First-principles data

formula, space group, case, method, remark, result, lab value
SrNi5As3, Cmcm, -, PBE, -, K0 119 GPa, -
LaMoO₃, "R3̄c, No. 167", -, r²SCAN, -, site magnetic moment (max.) 1.43 Bohr magnetons; magnetization 0.00 T; FM stabilisation energy against the most favourable competing order -231 meV per magnetic atom, -
TiPdGe, "P6̄2m, No. 189", -, PBE, -, V/N 15.8 Å^3/atom, "volume = 15.52 Å³/atom (293 K, diffraction)"
MnCo3C, Pm-3m, -, r²SCAN, -, mass density 7.68 g cm⁻³; cohesive energy (E_coh) 4.98 eV per atom; total DOS at the Fermi energy 0.46 per eV per atom, -
Sc2MnFe3, P63/mmc, -, r²SCAN, -, total magnetic moment per atom 0.00 μB/atom, -
CaAu₂Si₂, "I4/mmm, No. 139", -, r²SCAN, -, K0 104 GPa, -
RbTl₃Te₄, "I422, No. 97", -, r2SCAN+rVV10, -, heat of formation -0.47 eV per atom, -
Al2Si4O9F4, C2, -, r²SCAN, -, total magnetic moment per atom 0.00 μB/atom, -
IrTeCl, "C2/m, No. 12", -, HSE06, -, calculated Eg 1.75 eV, -
NaThCoH₆, "F4̄3m, No. 216", -, r²SCAN, -, site magnetic moment (max.) 1.35 Bohr magnetons; magnetization 0.00 T; FM stabilisation energy against the most favourable competing order -87 meV per magnetic atom, -
W₂B, "I4/mcm, No. 140", -, PBE, -, mass density 16.86 g cm⁻³; cohesive energy (E_coh) 7.94 eV per atom; total DOS at the Fermi energy 0.60 per eV per atom, density = 17.09 g/cm³
EuSO₄, "I4₁/amd, No. 141", -, r²SCAN, -, V/N 14.0 Å^3/atom, -
RbGd₂F₇, "Cmmm, No. 65", -, PBE, -, total magnetic moment per atom 0.00 μB/atom, -
CsRbSr₂F₆, "Fm3̄m, No. 225", -, r²SCAN, -, heat of formation -3.64 eV per atom, -
βII-Li₃VO₄, -, -, r²SCAN, -, heat of formation -2.55 eV per atom, -
antiperovskite Ca₃BiN, -, -, r²SCAN, -, mass density 4.89 g cm⁻³; cohesive energy (E_coh) 3.88 eV per atom, -
NbMoSi₄, "P6₄22, No. 181", -, r²SCAN, -, heat of formation -0.47 eV per atom, -
TlMnBr3, Pnma, -, r2SCAN+U, -, site magnetic moment (max.) 4.55 Bohr magnetons; magnetization 0.00 T; FM stabilisation energy against the most favourable competing order -26 meV per magnetic atom, -
Mn3Al4Si2, I4/mmm, "double counting: fixed, kelvin: 600", PBEsol+DMFT at 600 K with a fixed double counting, -, magnetic-ion contribution to the states at the poorer edge of the DMFT gap (0 if there is no gap or a wide band sets it) 0.0 %; average long-lived magnetic moment of the Mn atoms from DMFT 0.5 Bohr magnetons, -
Rb₆Tl₈O₆Te, "R3̄, No. 148", -, r2SCAN+rVV10, -, calculated Eg 0.93 eV, -
La5Ge3As, P63/mcm, -, PBE, -, mass density 6.14 g cm⁻³; formation energy ΔEcp relative to the most competing phases 103 meV atom⁻¹; cohesive energy (E_coh) 4.81 eV per atom; total DOS at the Fermi energy 0.16 per eV per atom, -
ScRhAl, "Pnma, No. 62", -, r²SCAN, -, heat of formation -0.97 eV per atom, -
YNi₄Cu, "P6̄m2, No. 187", -, PBEsol, -, V/N 13.2 Å^3/atom, -
NaMo₃Se₃, "P6₃/m, No. 176", -, r²SCAN, -, V/N 21.4 Å^3/atom, -
LuPt₆AgB₂, "P6/mmm, No. 191", -, r²SCAN, -, mass density 16.40 g cm⁻³; cohesive energy (E_coh) 6.00 eV per atom; total DOS at the Fermi energy 0.21 per eV per atom, -
KFe₂As₂, "I4/mmm, No. 139", -, r²SCAN, -, site magnetic moment (max.) 2.86 Bohr magnetons; magnetization 0.00 T; absolute DOS spin polarization at EF 0.0 %, -
CsAg2I3, Cmcm, -, r2SCAN+rVV10, -, mass density 5.18 g cm⁻³; formation energy ΔEcp relative to the most competing phases -6 meV atom⁻¹; cohesive energy (E_coh) 2.70 eV per atom, -
Tb₆Ni₇Ga₅, "Cm, No. 8", -, PBE, -, mass density 8.80 g cm⁻³; formation energy ΔEcp relative to the most competing phases 20 meV atom⁻¹; total DOS at the Fermi energy 0.67 per eV per atom, -
Nd₂TiNb₂O₁₀, "P2₁/c, No. 14", -, r2SCAN+rVV10, -, K0 191 GPa, -
NaLiEr₂Te₄, "R3̄m, No. 166", -, r²SCAN, 4f moments left out, total magnetic moment per atom 0.00 μB/atom, -
SrCrAs, "P6₃/mmc, No. 194", -, r²SCAN, -, total magnetic moment per atom 0.00 μB/atom, -
ScPdAs, "F4̄3m, No. 216", -, r2SCAN+rVV10, -, shear modulus μ 44 GPa; Young's modulus 117 GPa, -